According to sX-LDA, a (010) slab of ordered Mg0.5Hg0.5S (space group Cm) (4.1 Å thick layer) has an IP of 6.82 eV. According to r²SCAN, a (11-20) slab of CdHgZnTe3 (space group P3m1) (9.0 Å thick layer) has an IP of 5.40 eV. According to LDA, a sheet of AsP (space group P3m1) (4 layers) (remark: doubtful: the smearing may have much effect on the result) has an IP of 5.25 eV. At the LDA level, the (11-20) surface of Pb3Sn2Se5 (space group R-3m) (4.3 Å film) shows an IP of 4.86 eV. At the r²SCAN level, a (110) slab of wolframite-type MgMoO4 (10.9 Å thick layer) shows an IP of 7.72 eV. At the HISS level, a two-dimensional structure of CuC3NH4I (space group P-1) (1L) shows an IP of 5.44 eV. According to HSEsol, a (001) slab of TiO2 (space group Pnma) (18.1 Å thick layer) has an IP of 7.67 eV. Experimentally, TiO2 (P42/mnm) has an ionisation energy of 7.36 eV (single crystal, (001) face, photoelectron spectroscopy). At the LDA level, a (100) slab of CaHOF (space group Pmn21) (8.8 Å thick layer) shows an IP of 5.74 eV. At the r²SCAN level, a film with its surfaces parallel to the (010) planes of Rb2AgNbS4 (thickness ~14 Å, O replacing the outermost S atoms) shows an IP of 4.47 eV. According to HSE06@PBE, a (11-20) slab of LaLuO3 (space group P3m1) (5.6 Å thick layer) has an IP of 5.33 eV. According to r2SCAN+D3(BJ)-ATM, a two-dimensional structure of ordered HfPtS1.5Se2.5 (remark: doubtful) has an IP of 5.81 eV. At the HSE06+D3 level, a two-dimensional structure of SrH2S2 (space group P-3m1) (1L) shows an IP of 6.02 eV.